{"compound": "VTaN2", "space_group": "Imm2", "method": "PBEsol", "mass density [g cm⁻³]": 11.26, "avg. NN distance r_NN [Å]": 2.120, "a-axis lattice constant [Å]": 2.847, "b-axis lattice constant [Å]": 5.501, "c-axis lattice parameter [Å]": 4.893, "average distance from the Ta site to its 6 nearest neighbors [Å]": 2.142}
{"compound": "Pd2AuCuSn", "space_group": "P3m1", "method": "r2SCAN", "mass density [g cm⁻³]": 11.01, "avg. NN distance r_NN [Å]": 2.619, "a-axis lattice constant [Å]": 4.380, "c-axis lattice parameter [Å]": 5.376, "average distance from the Cu site to its 8 nearest neighbors [Å]": 2.805}
{"compound": "Pt", "space_group": "Fm-3m", "system": "-1.2% (001) biaxial strain", "method": "PBEsol", "mass density [g cm⁻³]": 21.72, "avg. NN distance r_NN [Å]": 2.737, "shortest center-to-vertex distance in the Pt coordination polyhedron [Å]": 2.737, "maximum first-shell Pt–neighbour separation r_max [Å]": 2.777, "strain along the (001) plane normal [%]": 1.630, "experiment": "unstrained Pt (native platinum, Fm-3m): density = 21.45 g/cm³"}
{"compound": "hcp Tc", "method": "PBEsol", "mass density [g cm⁻³]": 11.61, "avg. NN distance r_NN [Å]": 2.688, "a-axis lattice constant [Å]": 2.724, "c-axis lattice parameter [Å]": 4.359, "average distance from the Tc site to its 12 nearest neighbors [Å]": 2.706, "experiment": "density = 11.49 g/cm³ (given as specific gravity), a = 2.74 Å (hex)"}
{"compound": "ordered Cs0.5Li0.5F", "space_group": "P4/mmm", "method": "PBEsol", "mass density [g cm⁻³]": 3.531, "avg. NN distance r_NN [Å]": 2.732, "average distance d_avg from Li to the 6 nearest atoms [Å]": 2.755, "average distance d_avg from Cs to the 6 nearest atoms [Å]": 2.755}
{"compound": "RbScS2", "space_group": "R-3m", "method": "PBEsol", "mass density [g cm⁻³]": 3.430, "avg. NN distance r_NN [Å]": 2.756, "a-axis lattice constant [Å]": 3.810, "c-axis lattice parameter [Å]": 22.48, "average distance from the Sc site to its 6 nearest neighbors [Å]": 2.599, "experiment": "a = 3.83 Å (single crystal, single-crystal X-ray diffraction)"}
{"compound": "CdIrSi3", "space_group": "I4mm", "method": "PBEsol", "mass density [g cm⁻³]": 7.974, "avg. NN distance r_NN [Å]": 2.509, "a-axis lattice constant [Å]": 3.863, "c-axis lattice parameter [Å]": 10.86, "average distance from the Cd site to its 17 nearest neighbors [Å]": 3.206}
{"compound": "Li2ZnCdAs2", "space_group": "P-4m2", "method": "PBEsol", "mass density [g cm⁻³]": 5.090, "avg. NN distance r_NN [Å]": 2.606, "average distance d_avg from Zn to the 4 nearest atoms [Å]": 2.565, "average distance d_avg from Cd to the 4 nearest atoms [Å]": 2.688}
{"compound": "rocksalt BaSe", "space_group": "Fm-3m", "system": "-0.75% (001) biaxial strain", "method": "PBEsol", "mass density [g cm⁻³]": 5.162, "avg. NN distance r_NN [Å]": 3.254, "shortest center-to-vertex distance in the Se coordination polyhedron [Å]": 3.254, "maximum first-shell Se–neighbour separation r_max [Å]": 3.286, "strain along the (001) plane normal [%]": 0.211, "experiment": "unstrained BaSe (cubic, Fm-3m): density = 5.02 g/cm³ (298 K)"}
{"compound": "Pb2NH", "space_group": "R-3m", "method": "PBEsol", "mass density [g cm⁻³]": 10.61, "avg. NN distance r_NN [Å]": 2.541, "a-axis lattice constant [Å]": 3.606, "c-axis lattice parameter [Å]": 17.90, "average distance from the Pb site to its 6 nearest neighbors [Å]": 2.562}
{"compound": "CdSnSeTe", "space_group": "P3m1", "method": "PBEsol", "mass density [g cm⁻³]": 5.554, "avg. NN distance r_NN [Å]": 2.774, "a-axis lattice constant [Å]": 4.880, "c-axis lattice parameter [Å]": 6.346, "average distance from the Sn site to its 4 nearest neighbors [Å]": 2.868}
{"compound": "PbH2", "space_group": "P42/mnm", "method": "PBEsol", "mass density [g cm⁻³]": 7.498, "avg. NN distance r_NN [Å]": 2.212, "a-axis lattice constant [Å]": 4.955, "c-axis lattice parameter [Å]": 3.774, "average distance from the Pb site to its 6 nearest neighbors [Å]": 2.262}
{"compound": "GaAl2P3", "space_group": "P3m1", "method": "PBEsol", "mass density [g cm⁻³]": 2.945, "avg. NN distance r_NN [Å]": 2.363, "a-axis lattice constant [Å]": 3.862, "c-axis lattice parameter [Å]": 9.456, "average distance from the Al site to its 4 nearest neighbors [Å]": 2.366}
{"compound": "LuNbO4", "space_group": "I41/amd", "method": "PBEsol", "mass density [g cm⁻³]": 6.599, "avg. NN distance r_NN [Å]": 1.903, "a-axis lattice constant [Å]": 7.135, "c-axis lattice parameter [Å]": 6.561, "average distance from the Nb site to its 4 nearest neighbors [Å]": 1.840}
{"compound": "TiWPtCu", "space_group": "P4mm", "method": "r2SCAN", "mass density [g cm⁻³]": 13.77, "avg. NN distance r_NN [Å]": 2.644, "a-axis lattice constant [Å]": 3.212, "c-axis lattice parameter [Å]": 5.732, "average distance from the Pt site to its 14 nearest neighbors [Å]": 2.855}
{"compound": "AlB2-type VB2", "space_group": "P6/mmm", "method": "PBEsol", "mass density [g cm⁻³]": 5.242, "avg. NN distance r_NN [Å]": 1.907, "a-axis lattice constant [Å]": 2.981, "c-axis lattice parameter [Å]": 2.987, "average distance from the V site to its 12 nearest neighbors [Å]": 2.279, "experiment": "density = 5.05 g/cm³, a = 3, c = 3.06 Å (C32)"}
{"compound": "ZnO", "space_group": "F-43m", "system": "ε_[110] = +2.4%, uniaxial", "method": "PBEsol", "mass density [g cm⁻³]": 5.708, "avg. NN distance r_NN [Å]": 1.974, "shortest center-to-vertex distance in the O coordination polyhedron [Å]": 1.974, "maximum first-shell O–neighbour separation r_max [Å]": 1.975, "mean lateral strain ε_lat [%]": -0.932, "experiment": "unstrained ZnO (zincite, P63mc): density = 5.6 g/cm³"}
{"compound": "rutile-type ZnF2", "method": "PBEsol", "mass density [g cm⁻³]": 4.907, "a-axis lattice constant [Å]": 4.722, "c-axis lattice parameter [Å]": 3.138, "average distance from the Zn site to its 6 nearest neighbors [Å]": 2.039, "experiment": "density = 4.95 g/cm³ (rutile, 296 K, X-ray density), a = 4.7, c = 3.13 Å (rutile)"}
{"compound": "MnP-type PtGe", "space_group": "Pnma", "method": "PBEsol", "mass density [g cm⁻³]": 13.74, "avg. NN distance r_NN [Å]": 2.487, "a-axis lattice constant [Å]": 5.745, "b-axis lattice constant [Å]": 3.701, "c-axis lattice parameter [Å]": 6.086, "average distance from the Ge site to its 8 nearest neighbors [Å]": 2.690, "experiment": "a = 5.732, b = 3.701, c = 6.088 Å (diffraction, on the paper's own axes)"}
{"compound": "Cd4TeS3", "space_group": "P-43m", "method": "PBEsol", "mass density [g cm⁻³]": 5.182, "avg. NN distance r_NN [Å]": 2.576, "a-axis lattice constant [Å]": 5.998, "average distance d_avg from Te to the 4 nearest atoms [Å]": 2.746, "average distance d_avg from S to the 4 nearest atoms [Å]": 2.551}
{"compound": "Ti2NbCN2", "space_group": "I4mm", "method": "PBEsol", "mass density [g cm⁻³]": 6.370, "avg. NN distance r_NN [Å]": 2.100, "a-axis lattice constant [Å]": 3.037, "c-axis lattice parameter [Å]": 12.93, "average distance from the Nb site to its 6 nearest neighbors [Å]": 2.158}
{"compound": "SnW3O8", "space_group": "Immm", "method": "PBEsol", "mass density [g cm⁻³]": 9.572, "avg. NN distance r_NN [Å]": 1.998, "a-axis lattice constant [Å]": 5.907, "b-axis lattice constant [Å]": 6.742, "c-axis lattice parameter [Å]": 6.955, "average distance d_avg from Sn to the 6 nearest atoms [Å]": 2.107}
{"compound": "PtAuCu6", "space_group": "Fm-3m", "method": "PBEsol", "mass density [g cm⁻³]": 12.78, "avg. NN distance r_NN [Å]": 2.609, "a-axis lattice constant [Å]": 7.379, "average distance d_avg from Au to the 12 nearest atoms [Å]": 2.609, "average distance d_avg from Pt to the 12 nearest atoms [Å]": 2.609}
{"compound": "PdAl", "space_group": "P213", "method": "PBEsol", "mass density [g cm⁻³]": 7.762, "avg. NN distance r_NN [Å]": 2.548, "a-axis lattice constant [Å]": 4.851, "average distance from the Pd site to its 7 nearest neighbors [Å]": 2.598, "experiment": "a = 4.867 Å (FeSi type (B20), high-temperature phase); PdAl (rhombohedral, R-3): density = 7.75 g/cm³ (298 K, X-ray density, X-ray diffraction)"}